Calculated properties

| Compound | Space group | Case | Theory | Remark | Ionization potential (IP) [eV] | observed |
|---|---|---|---|---|---|---|
| (010) marcasite-type osmium diphosphide surface | - | 11.8 Å thick layer | PBE | - | 5.35 | - |
| LaCuOSe | P4/nmm | (100) surface, 6.0 Å film | PBEsol | - | 3.35 | - |
| (001) beta-gallia surface | - | 5.6 Å thick layer | PBEsol | - | 6.82 | - |
| (11-20) TlAlPAs surface | #156 | 10.3 Å thick layer | HSE06+D3(BJ) | - | 5.26 | - |
| BeO | P42/mnm | (001) surface, 4.0 Å film | HSEsol | - | 7.97 | - |
| GaAl4As4Sb | R3m | (11-20) surface, 8.3 Å film | optB88-vdW | - | 5.17 | - |
| (110) chalcopyrite silver gallium diselenide surface | #122 | 4.3 Å thick layer | HSE06@PBE | - | 6.70 | - |
| cubic Na3SbSe4 | I-43m | (001) surface, 14.8 Å film | r²SCAN+D4 | - | 5.96 | - |
| (11-20) BAlSb2 surface | #160 | 4.0 Å thick layer | LDA | - | 5.34 | - |
| (11-20) w-aluminium nitride surface | - | 7.8 Å thick layer | r²SCAN+D4 | - | 5.83 | AlN (P63mc): ionisation energy 9.5 eV (air-exposed epitaxial film, unchanged after sputter and anneal, synchrotron ARUPS) |
| antifluorite Rb2S | Fm-3m | (111) surface, 13.6 Å film | HSE06@PBE | - | 3.64 | - |
| CdCl2-type nickel dichloride | - | freestanding sheet, 1 ML | LDA | - | 6.29 | - |
| tungsten(IV) sulfide | #194 | freestanding sheet, 3 layers thick | PBE+D3(BJ) | - | 5.14 | WS2 (R3m): ionisation energy 5.74 eV (film, 1 layer) |
| (100) perovskite sodium metaantimonate surface | - | 5.5 Å thick layer | PBEsol | - | 6.03 | - |
| (010) ZnSiPAs surface | #9 | 7.7 Å thick layer | PBEsol | - | 5.27 | - |
| (110) germanium-IV surface | - | 4.9 Å thick hydrogen-passivated film | LDA | - | 4.57 | - |
| hafnium chloronitride | - | freestanding sheet | PBE | - | 6.72 | - |
| dithallium oxide | #166 | freestanding sheet, 4 layers thick | r²SCAN+D3(BJ) | - | 4.88 | - |
| SnGe | F-43m | (110) surface, 4.4 Å film, hydrogen-capped | PBE | - | 4.95 | - |
| GaBNSb | P3m1 | (11-20) surface, 3.4 Å film | PBEsol | - | 4.76 | - |
| antimony(III) bromide | #148 | freestanding sheet, 4 layers thick | LDA | - | 6.97 | - |
| titanium(IV) oxide(B) | - | (110) slab, 10.7 Å thick layer | revPBE | - | 7.09 | TiO2 (P42/mnm): ionisation energy 7.67 eV (single crystal, (110) face, UPS work function plus XPS valence-band edge) |
| (100) SnSiO4 surface | #113 | 4.5 Å thick layer | PBE | - | 7.92 | - |
| (11-20) B2NP surface | #160 | 7.2 Å thick layer | r2SCAN | - | 5.20 | - |
| (100) GaAlP2 surface | #115 | 5.8 Å thick layer | HSE06@PBE | - | 6.00 | - |
| SnSSe | P63mc | sheet, 2 layers | PBE+D3(BJ) | doubtful | 6.35 | - |
| (010) InAlPAs surface | #6 | 14.3 Å thick layer | PBEsol | - | 5.24 | - |
| w-BN | P63mc | (11-20) surface, 12.8 Å film | PBE | - | 6.71 | - |
| (010) TaVO5 surface | #11 | 9.3 Å thick layer | MS2 | - | 6.51 | - |
| LiBiBr4 | #12 | freestanding sheet, 2 layers thick | PBE+D3(BJ) | - | 6.95 | - |
| (010) Ge2STe surface | #8 | 6.1 Å thick layer | revPBE | - | 4.87 | - |
| BiSbSe2Te | - | sheet | r²SCAN+D3(BJ)-ATM | - | 5.85 | - |